- Al2SnTe (I-42d): HSE06+D3 cell volume per atom 29.0 Å^3/atom
- Rh5Pt2 (C2/m): DFT-r2SCAN magnetic moment per atom 0.00 Bohr magnetons per atom
- La2Pt4Al3 (Cmce): DFT-r2SCAN Fermi-surface variation of the superconducting energy gap Δ calculated with r2SCAN 39 %, coherence length ξ of the defect-free superconductor calculated with the r2SCAN functional 143 nm, clean-limit London penetration depth (r2SCAN) 93 nm, r2SCAN product λ⟨ω²⟩ of EPC constant and mean square phonon frequency 116 meV², logarithmic average phonon frequency ω_log in r2SCAN 8.7 meV
- In3AsSe3 (Cm): perturbation theory (r2SCAN) optical dielectric constant (AMSET input) 8.0
- ZnSc2Se4 spinel: DD-r2SCANH with spin-orbit coupling DD-r2SCANH minimum direct gap minus fundamental gap 0.00 eV
- BiMnAlO5 (Pbam): r2SCAN+U bulk modulus K 186 GPa
- NdScI3 (C2/m): r2SCAN+rVV10 G 8 GPa, modulus of elasticity in tension 21 GPa
- Pb4ZrTi3O12 (I4mm): DFT-HSE06 density ρ 7.54 g/cm^3, decomposition energy (negative if stable) 23 meV atom⁻¹
- orthorhombic indium vanadate: the Bethe-Salpeter equation for an X-ray absorption spectrum (on r2SCAN's bands) (remark: at one of O's 2 sites) Bethe–Salpeter O 1s photoabsorption cross section at the lowest-energy peak 2.61 Mb
- ZrTaSi (Pnma): isotropic Eliashberg theory in r2SCAN Tc obtained from the isotropic Eliashberg equations with the r²SCAN functional 0.0 K
- FeCoSi2 (P21): PBEsol, at 300 K with vibrations V(300 K) from PBEsol including phonons 10.78 Å^3/atom
- Pb5ZrTi4O15 (Cmm2): DFT-r2SCAN ε_elec from r2SCAN 6.13
- MgBeSn2As4 (I-4), (103) facet: r2SCAN+rVV10 (remark: may be polar) E_surf 0.90 J m⁻²
- InI2 (Pnna): HSEsol formation enthalpy -0.57 eV/atom
- Bi4MgO9 (P2/c): DFT-r2SCAN formation enthalpy -1.30 eV/atom
- sodalite-type Mg4P6N12S: DFT-HSE06 calculated Eg (direct) 6.44 eV
- Zr6Co2N (C2/m), (310) facet: DFT-r2SCAN E_vac − EF 3.75 eV
- Cu2ZnSiTeS3 (Cm), temperature: 300: Boltzmann equation in the hybrid HSE06 orientationally averaged κph at T = 300 K from the BTE with HSE06 force constants 4.69 W/mK, LTC in the most thermally resistive direction at 300 K from the phonon Boltzmann equation at the HSE06 level 4.25 W/mK, κL,max/κL,min at 300 K (HSE06, BTE) 1.25, average phonon linewidth-to-frequency ratio at 300 K from the Boltzmann transport equation with HSE06 3.24 %, coherence fraction κC/κL at 300 K (HSE06, BTE) 2.15 %
- Sr3ZnO4 (R-3c): DFT-r2SCAN κL along the highest-κ direction at 300 K (r2SCAN, BTE) 3.05 W/mK
- V2WO6 (P42/mnm), (211) facet: DFT-r2SCAN E_surf 1.16 J m⁻²
- Ru5Si3 (Pbam): DFT-r2SCAN line resistivity at 8 nm linewidth and 300 K (square cross-section, r2SCAN with any spin-orbit coupling correction) 55.1 μΩ-cm, τ_Drude(300 K) 6.67 fs, phonon-limited resistivity at 77 K from the Ziman formula (r2SCAN, including any spin-orbit correction) 12.15 μΩ-cm, plasma energy ħω_p (r2SCAN) 3.08 eV, relative increase in electron-phonon resistivity with temperature at 300 K in r²SCAN (spin-orbit correction included, if any) 0.367 % per K, resistivity anisotropy ρ_max/ρ_min (r2SCAN, with any spin-orbit correction) 2.59
- ordered AgAlSe0.5S1.5 (C2): DFT-HSE06 magnetic moment per atom 0.00 Bohr magnetons per atom
- κ-Zr9Mo4O3, (10-10) facet: DFT-r2SCAN E_surf 1.75 J m⁻²
- Ta3W2 (I4/mmm): r2SCAN+rVV10 bulk modulus K 246 GPa; vs lab value: Ta0.6W0.4 (alloy, Im-3m): bulk modulus = 237.9 GPa (298 K, ultrasonic pulse superposition)